DFT results

DFT-r2SCAN gives SrCaNb2O6 (Pmn21) (ε_[010] = +1.5%, uniaxial) an average volume per atom of 12.8 Å3/atom. PET-OMat-S (machine-learned potential) predicts that Ti6In2N (P-3m1) (pressure: 3 GPa) has an average volume per atom of 16.0 Å3/atom. MACE-MPA-0 (machine-learned potential) predicts that Sm3InO (Pm-3m) has an average volume per atom of 23.9 Å3/atom. DFT-r2SCAN gives CoAg2PdIn2 (P3m1) an average volume per atom of 17.2 Å3/atom. DFT-r2SCAN gives TiPdGe (Pnma) (pressure: 20 GPa) an average volume per atom of 14.1 Å3/atom. In the lab, TiPdGe (P-62m) at ambient pressure shows a volume of 15.52 Å³/atom (293 K, diffraction). PET-OMat-S (machine-learned potential) predicts that Co5Al (P-62m) has an average volume per atom of 11.2 Å3/atom. GFN1-xTB (tight binding) predicts that In7P2As4Sb (R3m) (pressure: 6 GPa) has an average volume per atom of 26.1 Å3/atom. DFT-PBEsol predicts that InAl3P3Sb (Pmm2) (ε_[001] = +1%, uniaxial) has an average volume per atom of 23.7 Å3/atom.